First-principles data

DFT (LDA) run on In3AlP3As (P3m1), +1.5% uniaxial strain along [0001] (remark: doubtful: the gap is so narrow that the bands may be inverted) finished: orientationally averaged effective hole mass (harmonic average) = 0.090 m0
PET-OMAD-S (machine-learned potential) run on Sn3SeTe2 (P-3m1) finished: mean atomic volume = 29.3 Å³/atom
PBE0@PBE run on ordered GeSe0.5Te0.5, atomically thin sheet finished: calculated direct band gap = 1.507 eV
PBE+D3(BJ) run on As2Te2S (R3m) finished: mean atomic volume = 24.1 Å³/atom
DFT (PBEsol) run on In2AlSb3 (Cc) finished: crystal density = 5.262 g/cm^3, average distance from each atom to its closest neighbor = 2.720 Å, lattice parameter along the a axis = 7.831 Å, cell parameter along the b axis = 13.57 Å, lattice parameter c = 7.833 Å, lattice parameter β (conventional cell) = 109.4 °
DFT (PBE) run on Pb3CdSn2Te6 (Amm2), -3% biaxial strain in the (100) plane finished: distance from tellurium to the furthest atom in its first coordination sphere = 3.245 Å, ε_zz (z normal to the (100) plane) = 0.486 %
DFT (PBE) run on ZrCr6Ge6 (P6/mmm) finished: formation energy from the elements = -0.19 eV/atom
DFT (PBE) run on B2 AuMg (Pm-3m) finished: mean atomic volume = 18.1 Å³/atom [experiment: volume = 17.48 Å³/atom (diffraction)]
PBEsol+U run on MnTe (R-3m) finished: magnetization M = 0.00 μB/atom
DFT (r2SCAN) run on Fe11CuO16 (C2) finished: maximum site-projected spin moment = 4.040 μ_B
DFT (PBE) run on TiCo2Bi (Fm-3m) finished: crystal density = 10.29 g/cm^3, average distance from each atom to its closest neighbor = 2.698 Å, lattice parameter along the a axis = 6.231 Å, avg. NN distance at the Bi site (8 neighbors) = 2.698 Å
DFT (PBEsol) run on Ga6SbAs5 (P3m1), +3% biaxial strain in the (11-20) plane finished: mean atomic volume = 25.0 Å³/atom